formula & space group & case & observed & method & result \\
\hline
Br5 Cs2 I1 Ti1 & I4mm, No. 107 & +0.5% (110) biaxial strain & - & r2SCANh+SOC & computed direct band gap 1.917 eV; elastic strain energy 0.095 meV per atom; mean in-plane normal stress in the tension-positive convention 0.081 GPa \\
C1 Cd1 N2 & R-3m, No. 166 & - & - & optB86b-vdW & computed direct band gap 2.364 eV \\
ordered GaAs$_{0.5}$Sb$_{0.5}$ & P3m1, No. 156 & P = 2 GPa & GaAs0.5Sb0.5 (alloy, F-43m) at ambient pressure: band gap = 0.81 eV & r2SCAN0 & computed direct band gap 1.052 eV \\
As2 Ba1 Hf1 O8 & C2/m, No. 12 & P = 16 GPa & - & hybrid DFT (HSE06) & computed direct band gap 5.714 eV \\
In1 S3 Sb1 & Cmc2$_1$, No. 36 & - & - & TASK & computed direct band gap 1.774 eV \\
CdI2-type SiS$_2$ & - & - & - & DD-RSH-CAM & computed direct band gap 3.070 eV \\
P3 Y1 Zn3 & P6$_3$/mmc, No. 194 & - & - & MN12-SX & computed direct band gap 1.958 eV \\
Ga2AlBN4 & P-42m & - & - & hybrid DFT (HSE06) & computed direct band gap 4.288 eV \\
K2NiF4-type Ca$_2$SiO$_4$ & I4/mmm, No. 139 & +1% (100) biaxial strain & - & hybrid DFT (HSE06) & computed direct band gap 6.916 eV; elastic strain energy 2.140 meV per atom; mean in-plane normal stress in the tension-positive convention 3.192 GPa \\
Al2 B1 Ga1 N4 & I-42m, No. 121 & P = 3 GPa & - & hybrid DFT (HSE06) & computed direct band gap 4.379 eV \\
Mg2Hg2S3Se & R3m & -3% biaxial strain in the (11-20) plane & - & HISS & computed direct band gap 1.450 eV; elastic strain energy 12.69 meV per atom; mean in-plane normal stress in the tension-positive convention -2.703 GPa \\
Ag1 Cd1 K1 S2 & P2/c, No. 13 & - & Ag1 Cd1 K1 S2 (alloy, P-3m1): band gap = 1.92 eV (diffuse reflectance) & DFT (LDA) & computed direct band gap 2.413 eV \\
Na2 O4 P1 Tl1 & Imm2, No. 44 & - & - & hybrid DFT (HSE06) & computed direct band gap 4.657 eV \\
Al5 As5 Ga1 P1 & P3m1, No. 156 & +2.4% (0001) biaxial strain & - & hybrid DFT (HSE06) & computed direct band gap 1.792 eV \\
ordered Mg$_{0.5}$Zn$_{0.5}$O & P-4m2, No. 115 & P = 20 GPa & Mg0.5Zn0.5O (alloy, P63mc): band gap = 4.5 eV (film) & hybrid DFT (HSE06) & computed direct band gap 4.125 eV \\
BaAgP & I41md & - & - & hybrid DFT (HSE06) & computed direct band gap 0.872 eV \\